| formula | symmetry | system | experiment | functional | remark | atomic volume [Å^3/atom] |
|---|---|---|---|---|---|---|
| TiRhCo2 | P4/mmm | - | - | r²SCAN | doubtful: a missing or small moment may come from starting with too little spin, or none | 12.1 |
| SrPtSn | P2₁3, cubic | - | SrPtSn (Pnma): volume 23.97 Å³/atom (diffraction) | GGA-PBEsol | - | 27.9 |
| Ag₂CuAlS₄ | I4̄, tetragonal | - | - | r²SCAN | - | 20.5 |
| Ge₇S₂Se₂Te₃ | R3̄m, rhombohedral | - | - | MACE-MPA-0 (machine-learned potential) | - | 23.7 |
| RbGaHf₂O₆ | P4/mmm, tetragonal | +3% biaxial strain in the (110) plane | - | MACE-MPA-0+D3(BJ) (machine-learned potential) | - | 15.2 |
| Cd₃Hg₂Se₃TeS | Cm, monoclinic | - | - | PET-OMat-S (machine-learned potential) | - | 30.7 |
| Sr₃Fe₂O₄F₂ | I4/mmm, tetragonal | - | - | GGA-PBEsol | - | 13.4 |
| cotunnite-type SnCl₂ | - | started as P21/c | volume 26.49 Å³/atom (diffraction) | vdW-DF-cx | - | 24.5 |